Calculated properties

r²SCAN run on ordered Mg0.5Zn0.5Au (P4/mmm, #123) finished: small-sphere absorption in water over the 400–700 nm range = 9.1 μm²/μm³, small-sphere absorption in water over the 700–1350 nm range = 2.3 μm²/μm³
r2SCAN+rVV10 run on C11H13Cl2N3OPt (P-1, #2) finished: electron density-of-states effective mass = 5.7 m_e, N_C (300 K) = 3.4e+20 cm^-3, gap to the next-higher conduction band = 0.09 eV, effective mass of holes = 28 m_e, hole DOS mass m_dh = 13 m_e, effective density of states in the valence band at 300 K = 1.1e+21 cm^-3
HSE run on LaZnAsO (R-3m, #166) finished: theoretical direct band gap = 1.66 eV, theoretical band gap with SOC = 1.58 eV [experiment: LaZnAsO (tetragonal ZrCuSiAs-type, P4/nmm): band gap 1.5 eV (quoted from earlier work)]
r²SCAN run on LaPd2Ga (Pnma) finished: interband imaginary permittivity ε″ at 0.5 eV = 65, interband imaginary permittivity ε″ at 0.75 eV = 40, interband imaginary permittivity ε″ at 1 eV = 34, interband imaginary permittivity ε″ at 1.25 eV = 24, interband imaginary permittivity ε″ at 1.5 eV = 27, interband imaginary permittivity ε″ at 2 eV = 19
r2SCAN+U run on Rb3Cu2PdCl9 (P-3m1) finished: net magnetization = 0.00 Bohr magnetons per atom
HSE run on ordered LaTe0.5Se0.125S0.375 (R-3m, #166) finished: theoretical band gap with SOC = 0.00 eV
r2SCAN+U run on SrBiMnFeO6 (R3, #146) finished: elastic constant C11 = 281 GPa, elastic constant C12 = 124 GPa, elastic constant C13 = 84.1 GPa, elastic constant C33 = 255 GPa, elastic constant C44 = 85.4 GPa, elastic constant C14 = 12.1 GPa
r²SCAN run on Ca2Cu3As4 (Ibam) finished: worst-axis ρ_0λ = 32.4 ×10⁻¹⁶ Ω m²
r²SCAN run on LaPt2ZnGa2 (P-3m1, #164) finished: width of the photon-energy range with hyperbolic dispersion = 0.07 eV, ⟨ε_2^inter⟩ (800–2500 nm) = 26
r2SCAN shifted to the HSE06 gap run on Hf2Pt2SnGe (Pm) finished: RI at 589 nm (6° from the c axis) = 4.87, principal refractive index at 589 nm (axis close to the bc-plane normal) = 4.88, index of refraction along b at a wavelength of 589 nm = 4.90
r²SCAN run on YNi5Al7 (Imm2, #44) finished: optical reflectivity R at 450 nm = 49 %, optical reflectivity R at 550 nm = 47 %, optical reflectivity R at 633 nm = 51 %, optical reflectivity R at 650 nm = 52 %
r²SCAN run on δ-gallium (R-3m, #166) finished: small-sphere absorption in water over the 400–700 nm range = 3.5 μm²/μm³, small-sphere absorption in water over the 700–1350 nm range = 0.94 μm²/μm³
r²SCAN run on Cr5Fe3 (Cmmm, #65) finished: mean atomic volume = 12.6 A^3/atom
r2SCAN+rVV10 run on CuSbSe3 (Cmc21, #36) finished: ⟨ε_2^inter⟩ (800–2500 nm) = 22
r²SCAN run on La5Pt2Ag (I4/mcm, #140) finished: mean atomic volume = 29.3 A^3/atom
r²SCAN run on Zr6Ga2B (P-62m) finished: shortest Zr–B distance = 2.51 Å, shortest Zr–Ga distance = 2.90 Å
r²SCAN run on Y3IrPtAgIn3 (P-6, #174) finished: mean atomic volume = 21.9 A^3/atom
r²SCAN run on Bi2CuAlS5 (Cmc21, #36) finished: elastic constant C44 = 21.7 GPa, elastic constant C55 = 16.9 GPa, elastic constant C66 = 21.0 GPa
r²SCAN run on IrAu2Sn4 (C2/m, #12) finished: interband imaginary permittivity ε″ at 3 eV = 16, interband imaginary permittivity ε″ at 5 eV = 5.7
r²SCAN run on ScRhCu2 (I4/mmm, #139) finished: Cu-site V_zz = 0.42 ×10²¹ V/m², EFG asymmetry parameter η at the Cu site = 0.00, absolute value of eQV_zz/h at the copper nucleus = 2.25 MHz, position of the highest-frequency peak in the copper NQR spectrum = 1.13 MHz
r2SCAN shifted to the HSE06 gap run on Cs3BiV2O8 (P-3m1, #164) finished: energy at which direct absorption first reaches 1 per micrometre = 4.77 eV, theoretical optical absorption onset relative to E_g = 0.04 eV, energy at which direct absorption first reaches 10 per micrometre = 4.77 eV, direct optical absorption coefficient α at λ = 589 nm = 0.00 per μm, photovoltaic efficiency limit of a 0.5 μm film from direct optical transitions = 0.0 %
r²SCAN run on ZrCoGa (P-62m, #189) finished: G-modulus = 72.5 GPa, Young's modulus E = 186 GPa, ν = 0.28, volumetric mass density = 7.86 g cm⁻³, incompressibility K = 144 GPa, universal anisotropy index (5G_V/G_R + K_V/K_R − 6) = 0.57
r²SCAN run on Tb2O(SeO3)2 (P42/ncm, #138) finished: B/G ratio = 2.23, compressional wave velocity = 5.26 km s⁻¹, shear wave velocity = 2.79 km s⁻¹, average speed of sound = 3.11 km s⁻¹, Debye temperature θ_D = 391 K, κ_ph,min = 1.1 W/(m·K)
r²SCAN run on V3CS3 (P21/m) finished: ħω_p = 1.56 eV, RMS Fermi velocity = 2.41 ×10⁵ m/s, electrical resistivity times electron MFP = 50.2 ×10⁻¹⁶ Ω m², lowest free-carrier plasma energy = 0.49 eV, ω_p,max = 2.31 eV, figure of merit ρλ along the optimal transport axis = 21.5 ×10⁻¹⁶ Ω m²
r2SCAN+rVV10 run on Ag4CdCl8 (R-3) finished: net magnetization = 0.15 Bohr magnetons per atom
r²SCAN run on Ca3Rh4P4 (I-43m, #217) finished: electronic density of states at the Fermi level N(E_F) = 0.60 per eV per atom
r²SCAN run on CaLa6Mg (C2/m, #12) finished: incompressibility = 21 GPa
r²SCAN run on CaPdAs2 (Cmcm, #63) finished: small-sphere absorption in water over the 400–700 nm range = 23 μm²/μm³, small-sphere absorption in water over the 700–1350 nm range = 7.3 μm²/μm³
r2SCAN shifted to the HSE06 gap run on CuVO3 (Cm, #8) finished: refractive index n (λ → ∞) = 2.55, high-frequency relative permittivity = 6.48, optical constant n at 589 nm = 3.60, long-wavelength birefringence = 0.512, birefringence Δn at 589 nm = 1.193, energy at which direct absorption first reaches 1 per micrometre = 2.15 eV
r²SCAN run on Sr2Au4Zn3Bi (P-4m2) finished: interband imaginary permittivity ε″ at 3 eV = 5.0, interband imaginary permittivity ε″ at 5 eV = 5.4
r²SCAN run on YRu3B2 (P6/mmm, #191) finished: 4d orbital population per Y atom (occupied states) = 1.9, Y 4d-band center vs. E_F (occupied states) = -2.33 eV, 4d orbital population per Ru atom (occupied states) = 7.2, Ru 4d-band center vs. E_F (occupied states) = -2.62 eV, 2p orbital population per B atom (occupied states) = 2.4, B 2p-band center vs. E_F (occupied states) = -3.86 eV
r²SCAN run on MnAg5Au6 (Immm, #71) finished: electronic density of states at the Fermi level N(E_F) = 0.30 per eV per atom